HSE06+D3 gives an isolated sheet of SrHI (P4/nmm, no. 129) (2 layers thick) a calculated band gap E_g of 4.76 eV.
In experiments on LuNbO4 (C2/c), a = 6.981, b = 10.827, c = 5.041 Å (single crystal, single-crystal X-ray diffraction, on the paper's own axes). DFT (PBEsol) predicts that fergusonite LuNbO₄ (C2/c, no. 15) has a unit cell dimension a of 6.943 Å, a length of lattice vector b of 10.79 Å, a c lattice constant of 5.028 Å, a crystal density of 7.834 g cm⁻³, a mean nearest-neighbour distance of 1.946 Å and a lattice parameter β (conventional cell) of 131.6 °.
DFT (PBEsol) gives the Xeᵢ⁰ defect in W₂N (P6₃/mmc, no. 194) (supercell of 24 atoms, under tungsten-rich conditions) an E_f of 17.12 eV.
MGGAC predicts that the Mg₃La₄Y(110) surface (P4/mmm, no. 123) (slab thickness = 13.6 Å) has a D(E) averaged from about 0.2 eV below to about 0.2 eV above E_F of 1.173 states/eV per atom.
r2SCAN meta-GGA gives ZrAuGe2 (C2/m) a D(E) averaged from about 0.4 eV below to about 0.4 eV above E_F of 0.420 states/eV per atom.
DFT (PBEsol) predicts that Pb₃ZnSTe₃ (Amm2, no. 38) (remark: without LO-TO splitting) has a top zone-centre optical mode of 218 cm^-1.
HSE06 hybrid DFT predicts that the (111) surface of YbPt3 (Pm-3m) (4.7 Å film) (remark: doubtful) has a D(E) averaged from about 0.2 eV below to about 0.2 eV above E_F of 0.731 states/eV per atom.
r2SCAN meta-GGA gives Fr2TeS2 (Cmc21) an atomic volume of 39.2 A^3/atom.
DFT (PBEsol) gives the Nb₂Pd(100) surface (I4/mcm, no. 140) (slab thickness = 9.5 Å) a calculated band gap E_g of 0.00 eV.
When bulk SnSe (orthorhombic layered, Pnma) is measured, the smallest direct gap is 1.06 eV (single crystal, 300 K, spectroscopic ellipsometry). DFT-LDA predicts that the rock salt SnSe(001) surface (Fm3̄m, no. 225) (slab thickness = 14.9 Å) (remark: doubtful: the gap is so narrow that the bands may be crossed or inverted) has a calculated E_g (direct) of 0.073 eV.
r2SCAN meta-GGA predicts that Bi substituting for Se in MgZnSeTe (R3m) (1 in 16) has a unit cell dimension a of 4.302 Å, a c lattice constant of 20.90 Å, an average of the 4 shortest interatomic distances from the doping site of 2.798 Å and an atomic volume change ΔΩ/Ω_0 of 1.040 %.
SevenNet-l3i5 (machine-learned potential) gives the HfNiGe(110) surface (F4̄3m, no. 216) (slab thickness = 10.2 Å) a γ_surf of 1.57 J/m2.
LAK predicts that Y6Pd4MgGa (I4/mmm) (remark: doubtful: it includes the strain energy of another functional's geometry) has a ΔH_mix relative to Y₃Pd₂Mg (P4/mmm) and Y₃Pd₂Ga (P4/mmm) of 2.052 meV/atom.
HSE06 hybrid DFT predicts that RhTe₆I₃ (R3̄c, no. 167) has a calculated largest eigenvalue gap in the neighborhood of the Fermi level of 1.523 eV and a calculated energy separation between the highest filled and lowest empty states of 1.523 eV.
mBEEF predicts that the Sc_Zr defect in Mg₂ZrPt₃ (P4/mmm, no. 123) (1 in every 4 substituted) has a D(E) averaged from about 0.4 eV below to about 0.4 eV above E_F of 0.429 states/eV per atom.
DFT-LDA predicts that the Ca₂Ni₃O₈(110) surface (C2/m, no. 12) (slab thickness = 15.0 Å) (remark: doubtful: it includes the strain energy of another functional's geometry) has a γ_surf of 1.37 J/m2.